Simulation summary

When cubic strontium tin oxide is calculated with DFT (PBE), the aggregate compressional wave velocity VP is 6.554 km s⁻¹, the transverse acoustic velocity vT in polycrystalline form is 3.804 km s⁻¹ and the Debye temperature from elastic wave velocities is 523.1 K.

We ran DFT-LDA on the (110) surface of AlTaO4 in C2/m (3.6 Å film) and found that its E_vac − E_CBM is 3.57 eV.

We ran DFT (PBEsol) on θ-tantalum(III) nitride and found that its DOS within ~0.4 eV of EF is 0.068 states/eV per atom.

We ran DFT (PBEsol) on the (110) surface of RuCoAl2 in P4/mmm (4.1 Å film) and found that its average nearest-neighbor distance is 2.437 Å, its separation of the film's two opposite outermost atomic planes is 2.265 Å and its minimum interatomic distance is 2.414 Å.

We ran DFT-LDA on CaMg2P2O8 in R3m (remark: doubtful: it includes the strain energy of another functional's geometry) and found that its enthalpy of formation is -2.93 eV/atom.

We ran DFT (PBE) on a thin film exposing the (111) face of gold (Au) (roughly 9 Å in thickness, outermost Au sites occupied by Mo) and found that its spin polarization near the Fermi level is 16.49 % and its highest spin moment of any atom is 0.234 Bohr magnetons.

We ran PET-OMat-S (machine-learned potential) on a neutral P vacancy (VP) in CuPt-ordered Ga2PAs in R3m (28-atom simulation cell, with respect to the elemental phases) and found that its formation enthalpy is 2.02 eV.

We ran PET-OMAD-S (machine-learned potential) on a neutral Al-on-P antisite defect (AlP) (next to 4 Ga) in Ga5AlN4P2 in P3m1 (36-atom simulation cell, with respect to the elemental phases) and found that its formation enthalpy is 1.90 eV.

We ran PBE+D3(BJ) on In2PSb in R3m (remark: doubtful) and found that its DOS within ~0.2 eV of EF is 0.044 states/eV per atom.

We ran vdW-DF2 on MoNi4 in I4/m and found that its V/N is 12.6 Å^3/atom. As measured, MoNi4 (I4/m) has a volume of 11.66 Å³/atom (diffraction).

We ran rSCAN on the (010) facet of thenardite (disodium sulfate) (12.2-Å-thick slab) and found that its ionization potential is 6.84 eV.

We ran r2SCAN meta-GGA on the (100) surface of Sc2O3 in C2/m (5.6 Å film) and found that its average nearest-neighbor distance is 2.028 Å, its separation of the film's two opposite outermost atomic planes is 4.282 Å and its minimum interatomic distance is 2.009 Å.

We ran optB88-vdW on BaSrTi2O6 in Amm2 and found that its calculated max. energy gap near EF is 1.998 eV and its calculated highest occupied to lowest unoccupied eigenvalue gap is 1.998 eV. In experiments on Ba0.5Sr0.5TiO3 (alloy, Pm-3m), the optical gap is 3.2 eV (film, spin-coated at 8000 rpm on Si, annealed at 850 C, Tauc plot from reflectance).

When a neutral Ge-on-Si antisite in Ru4GeSi3 in R3 (32-atom cell, from the pure elements) is calculated with DFT (PBEsol), the formation enthalpy is 0.83 eV.

We ran DFT (PBE) on a two-dimensional (2D) nanosheet of Sc4SeTe2S3 and found that its alloy formation energy referenced to the corresponding Sc4SeTe5 and Sc4SeS5 sheets is 37.14 meV per atom.

We ran DFT (PBEsol) on titanium orthosilicate (TiSiO4) in I41md and found that its V/N is 9.1 Å^3/atom.

When wurtzite indium monoantimonide(10-10) surface (8.0-Å-thick slab) is calculated with r2SCAN meta-GGA, the average nearest-neighbor distance is 2.800 Å, the separation of the film's two opposite outermost atomic planes is 6.007 Å and the minimum interatomic distance is 2.763 Å.

When a neutral O vacancy (VO) (site 4 of 4) in Li2Co3NbO8 in P63mc (28-atom supercell) is calculated with DFT (PBE), the total magnetic moment per cell is 7.998 Bohr magnetons and the highest spin moment of any atom is 2.510 Bohr magnetons.

When HfPtS2Se2 in Pm is calculated with r²SCAN+D3(BJ), the enthalpy of formation is -1.02 eV/atom.

When a two-dimensional (2D) nanosheet of HfZrSe4 is calculated with DFT (PBEsol), the lattice parameter along the a axis is 3.726 Å, the cell parameter along the b axis is 6.455 Å, the average nearest-neighbor distance is 2.658 Å, the geometric thickness (center to center of the outermost atoms) is 3.153 Å and the mean nearest-neighbour (NN) distance of zirconium for a coordination number of 6 is 2.676 Å.

When the (0001) surface of corundum-type Ti2O3 in R-3c (6.9 Å film) is calculated with DFT (PBEsol), the work function φ is 3.15 eV. In experiments on Ti2O3 (R-3c), the work function is 3.9 eV (single crystal, (10-12) face, UHV cleaved).

We ran PBE+D3(BJ) on alpha-elemental bismuth(0001) surface (11.6-Å-thick slab) (remark: doubtful: it includes the strain energy of another functional's geometry) and found that its surface energy σ is 0.43 J/m^2. As measured, Bi (phase not stated) has a mean surface energy of 0.521 J/m² (512 K, in vacuum or argon).

We ran SevenNet-l3i5 (machine-learned potential) on NaLiMn2S4 in Pmm2 (remark: not the ground state) and found that its G_VRH is 19.00 GPa and its polycrystalline Young's modulus (Hill) is 49.68 GPa.

We ran DFT (PBE) on Ti4CN3(110) surface in P4/mmm (8.5-Å-thick slab) and found that its surface energy σ is 1.30 J/m^2.

When Mo4Se7Te in Pm is calculated with HSE06@PBE, the calculated max. energy gap near EF is 1.125 eV and the calculated highest occupied to lowest unoccupied eigenvalue gap is 1.125 eV.

We ran DFT (PBE) on a neutral As-on-Pd antisite defect (AsPd) (next to 2 As and 2 P) in Sr2Pd4As2SbP in P4mm (30-atom supercell) and found that its DOS within ~0.4 eV of EF is 0.423 states/eV per atom.

We ran DFT (PBE) on ZrTaC2(110) surface in P4/mmm (9.1-Å-thick slab) (remark: doubtful: it includes the strain energy of another functional's geometry) and found that its surface energy σ is 1.41 J/m^2.

We ran DFT (PBEsol) on SnOS(001) surface in P213 (5.7-Å-thick slab) and found that its E_vac − E_CBM is 5.45 eV.

When neutral interstitial B (B_i) in hexagonal close-packed palladium (36-atom simulation cell, with respect to the elemental phases) is calculated with TPSS (remark: doubtful: it includes the strain energy of another functional's geometry), the formation enthalpy is -0.69 eV.

When a sheet of AgP2BiSe6 in R-3 (2 layers) is calculated with PBE+D3(BJ), the E_vac − E_CBM is 4.06 eV.

We ran DFT (PBEsol) on HfW2CrN2(110) surface in P4mm (8.6-Å-thick slab) (remark: doubtful: it includes the strain energy of another functional's geometry) and found that its surface energy σ is 2.15 J/m^2.

We ran DFT (PBEsol) on CuAgZn4In2Se8 in Amm2 and found that its enthalpy of formation is -0.52 eV/atom.